1. B7Co4Nb3 (space group Cmcm): r2SCAN cell volume per atom 9.2 Å3/atom; vs experimental value: volume 9.40 Å³/atom (diffraction)
2. C10H18CuN2O8 (space group P21/c): HSE06 theoretical band gap 3.49 eV
3. Ba3Sn2P4 (space group P21/c): r²SCAN+rVV10 m*_DOS (electrons) 1.4 m0, conduction-band effective DOS at room temperature 4.1e+19 cm⁻³, ΔE to next CB 0.00 eV, effective mass of a hole (m*_h) 1.5 m0, m*_DOS,h 1.9 m0, effective density of states for holes at room temperature 6.3e+19 cm⁻³
4. AuNiSn4Sr2 (space group Amm2): r2SCAN shortest Ni–Sn bond length 2.53 Å, shortest Au–Sn bond length 2.68 Å, shortest Sr–Sn bond length 3.44 Å, shortest Sr–Au bond length 3.48 Å
5. AlCo2La (space group P63/mmc): r2SCAN imaginary part of the interband dielectric function at 0.5 eV 30, imaginary part of the interband dielectric function at 0.75 eV 40, imaginary part of the interband dielectric function at 1 eV 37, imaginary part of the interband dielectric function at 1.25 eV 38, imaginary part of the interband dielectric function at 1.5 eV 23, imaginary part of the interband dielectric function at 2 eV 15
6. LaLi2PuSe4 (space group P2/m): r²SCAN+rVV10 electron effective mass 14.00 m0
7. PdSn3Y (space group I4mm): r2SCAN CIE 1976 lightness 84, CIELAB red-green coordinate a* -1, CIELAB b* (+ yellow, − blue) 2, CIELAB chroma C* 2
8. Ge7Sc3 (space group Cmmm): r2SCAN n(Sc 3d) per atom summed over filled states 2.0, occupied Sc 3d band centre relative to E_F -2.32 eV, n(Ge 4s) per atom summed over filled states 1.5, occupied Ge 4s band centre relative to E_F -8.47 eV, n(Ge 4p) per atom summed over filled states 2.7, occupied Ge 4p band centre relative to E_F -3.57 eV
9. I6Rb5Tl (space group C2/m): r²SCAN+rVV10 electron effective mass 1.10 m0
10. Bi2In2Te5 (space group P-3m1): r²SCAN+rVV10 real part of the relative permittivity at 633 nm 0.47, imaginary part of the dielectric function at 633 nm 30
11. C11H12ClO4P (space group P-1): r²SCAN+rVV10 cell volume per atom 9.8 Å3/atom
12. La6As2TeS3 (space group C2/m): r²SCAN+rVV10 bulk modulus 76 GPa
13. Ni3PdSi4 (space group Pmm2): r2SCAN cell volume per atom 12.1 Å3/atom
14. AsF6I3 (space group P-1): r²SCAN+rVV10 elastic constant C24 0.1 GPa, elastic constant C25 0.5 GPa, elastic constant C26 6.5 GPa, elastic constant C34 -4.0 GPa, elastic constant C35 7.7 GPa, elastic constant C36 -0.3 GPa
15. Co2PdSe12Sn4 (space group C2/m): r²SCAN+rVV10 shortest Co–Se bond length 2.31 Å, shortest Pd–Se bond length 2.49 Å, shortest Sn–Se bond length 2.54 Å
16. Ir6RhV (space group P4/mmm): r2SCAN plasma frequency 6.60 eV, root-mean-square Fermi velocity 5.21 ×10⁵ m/s, resistivity–mean free path product (ρλ) 6.44 ×10⁻¹⁶ Ω m², smallest intraband plasma frequency 6.18 eV, largest intraband plasma frequency 6.79 eV, best-axis ρλ 6.35 ×10⁻¹⁶ Ω m²